With GGA-PBEsol, we obtain for Pd2Nb3 [I4/mmm] (under biaxial strain of +3% in the (001) plane, other dimensions fixed) a density of states within about 0.2 eV of the Fermi level of 0.862 states/eV per atom, an energy relative to the unstrained cell of 40.02 meV/atom and a mean in-plane stress, positive in tension of 12.25 GPa.
Calculations on NaAsS2 [R-3m] with vdW-DF-cx yield a lowest optical phonon at the zone centre (negative if imaginary) of 59.83 cm⁻¹.
Calculations on Pt2LuLa [Amm2] with r²SCAN yield a lowest optical phonon at the zone centre (negative if imaginary) of 64.43 cm⁻¹.
Calculations on Al2ZnSc3 [P4/mmm] with r²SCAN yield a computed band gap of 0.00 eV.
Calculations on Nb2CaO6 [C2/m] with GGA-PBEsol yield a density of 4.354 g/cm³, a mean distance to the nearest neighbour of 1.914 Å, a lattice constant b of 3.805 Å, a lattice constant c of 7.209 Å, a β of the conventional cell of 116.1 ° and a mean distance from the Nb site to its 5 nearest neighbours of 1.968 Å. Experimentally, Nb2CaO6 (Pbcn) has a density of 4.72 g/cm³.
Calculations on Ga3InP4 [Amm2] with r²SCAN yield a highest zone-centre vibration of the computed cell of 390.6 cm⁻¹ and an energy of mixing from GaP and InP in the P42/mnm structure of 24.58 meV/atom.
Calculations on K2H2S [C2/c] with PBEsol+SOC (remark: doubtful) yield a hole mass (harmonic mean over directions) of 3.173 m_e.
Calculations on PtY2Si [Amm2] with HISS yield a density of states within about 0.2 eV of the Fermi level of 0.405 states/eV per atom and a mean Fermi velocity of 4.320 10⁵ m/s.
Calculations on Al3Cu3Ir2 [P-62m] with SCAN+rVV10 (remark: doubtful: it includes the strain energy of another functional's geometry) yield a formation energy of -0.54 eV per atom.
Calculations on PdPtRhY [Pmmm] with mBEEF yield a volume of 16.6 Å³ per atom.
With MACE-MPA-0 (machine-learned potential), we obtain for GeSi10C [P3m1] (under biaxial strain of +1.5% in the (11-20) plane, other dimensions fixed) (remark: without LO-TO splitting) a highest zone-center phonon frequency of 617 cm⁻¹.
With PET-OMat-S (machine-learned potential), we obtain for Al3GaAsP2Sb [Cm] a shear modulus (Hill average) of 37.73 GPa, a Young's modulus (Hill average) of 94.97 GPa, a highest zone-centre vibration of the computed cell of 388.7 cm⁻¹, an energy of mixing from GaAl3P3Sb and GaAl3As3Sb in the R3m structure of 2.769 meV/atom, a Poisson's ratio (Hill average) of 0.259 and a Vickers hardness (empirical estimate) of 5.697 GPa.
Calculations on PdNb5 [Cmmm] with AM05 yield a volume of 17.1 Å³ per atom.
With HSE06, we obtain for Mg6SiO8 [Fm-3m] a computed band gap of 6.83 eV.
With GW (G₀W₀@r2SCAN), we obtain for MnCaSiCO6 [R3] a computed band gap of 4.84 eV.
With HISS, we obtain for kagome FeGe (-1.5% equibiaxial strain in (10-10)) a net magnetic moment of 1.34 μB per atom. Measurements on unstrained FeGe (cubic B20, P213) find a saturation moment per atom of 0.5 μB.